Simulation summary

| crystal | symmetry | functional | result | measured |
|---|---|---|---|---|
| orthorhombic CsCrF<sub>5</sub> | Pnma | r2SCAN+rVV10 | mean atomic volume 16.3 A^3/atom | - |
| Hf2Ru3Si | P63/mmc | DFT (r2SCAN) | mean atomic volume 15.7 A^3/atom | - |
| orthorhombic Sc<sub>2</sub>Ir<sub>3</sub>Si<sub>2</sub> | Pbam | DFT (r2SCAN) | mean atomic volume 15.7 A^3/atom | - |
| orthorhombic Mn<sub>2</sub>Rh<sub>4</sub>PtAlB<sub>2</sub> | Pmc2<sub>1</sub> | DFT (r2SCAN) | theoretical density 10.06 g/cm^3; energy relative to the most stable decomposition products 32 meV/atom; cohesive energy 5.64 eV atom⁻¹; density of states at the Fermi level 0.18 per eV per atom | - |
| cubic Zn<sub>4</sub>SeS<sub>3</sub> | P-43m | hybrid DFT (HSE06) | calculated bandgap 3.08 eV | - |
| CeB3C3 | Pm-3n | DFT (r2SCAN) | maximum atomic magnetic moment μ<sub>max</sub> 0.98 μ_B; saturation magnetisation μ_0M_s 0.20 T | - |
| tetragonal SrSO<sub>4</sub> | I4<sub>1</sub>/a | DFT (r2SCAN) | mean atomic volume 12.8 A^3/atom | SrSO4 (Pnma): volume = 12.83 Å³/atom (diffraction) |
| wurtzite-derived CdGeN<sub>2</sub> | - | r2SCANh | calculated smallest direct band-gap energy E<sub>g</sub>,dir 2.18 eV; theoretical density 6.80 g/cm^3; energy relative to the most stable decomposition products -3 meV/atom | - |
| cubic Ba<sub>2</sub>PbThO<sub>6</sub> | Fm-3m | hybrid DFT (HSE06) | calculated bandgap 3.96 eV | - |
| orthorhombic K<sub>2</sub>BaWO<sub>5</sub> | Imm2 | DFT (r2SCAN) | bulk modulus 61 GPa | - |
| orthorhombic BaAgO<sub>2</sub>Cl | Fmmm | r2SCAN+rVV10 | theoretical density 5.33 g/cm^3; energy relative to the most stable decomposition products 41 meV/atom; cohesive energy 4.13 eV atom⁻¹ | - |
| Ca3WO6 | P21/c | r2SCAN+U | ΔH<sub>f</sub> -3.06 eV atom⁻¹ | formation enthalpy = -2930 kJ/mol, or -3.04 eV/atom (298 K, thermochemical tables) |
| elpasolite K<sub>2</sub>NaFeF<sub>6</sub> | - | DFT (r2SCAN) | magnetization μ_0M (r2SCAN) 0.00 T | - |
| tetragonal LiSi<sub>2</sub>BO<sub>6</sub> | I-42d | DFT-PBE | shear elastic modulus 51.4 GPa; modulus of elasticity in tension 123 GPa | - |
| TiV2TcO8 | C2/m | r2SCAN+U | theoretical density 5.05 g/cm^3 | - |
| Ba3EuTe4 | Pm-3m | DFT-PBE | theoretical density 5.29 g/cm^3; cohesive energy 3.91 eV atom⁻¹ | - |
| CrIBr2 | P-1 | r2SCAN+rVV10 | net spin moment 0.75 μB/atom | - |
| orthorhombic PbLu<sub>2</sub>O<sub>4</sub> | Cmcm | hybrid DFT (HSE06) | calculated bandgap 3.57 eV | - |
| trigonal HgAsO<sub>3</sub> | P-31m | r2SCAN+rVV10 | mean atomic volume 15.6 A^3/atom | - |
| tetragonal NaHgO | P4/nmm | hybrid DFT (HSE06) | ΔH<sub>f</sub> -0.80 eV atom⁻¹ | - |
| hexagonal CaTe | P6<sub>3</sub>/mmc | DFT-PBE | mean atomic volume 33.0 A^3/atom | CaTe (Fm-3m): volume = 31.93 Å³/atom (diffraction) |
| ZrBr | R3m | DFT-PBE | theoretical density 5.09 g/cm^3; energy relative to the most stable decomposition products 207 meV/atom; cohesive energy 4.60 eV atom⁻¹; density of states at the Fermi level 0.50 per eV per atom | - |
| monoclinic La<sub>4</sub>Co<sub>4</sub>O<sub>11</sub> | Pm | DFT (r2SCAN) | mean atomic volume 11.9 A^3/atom | - |
| V14Se3S33 | P1 | r2SCAN+rVV10 | mean atomic volume 20.0 A^3/atom | - |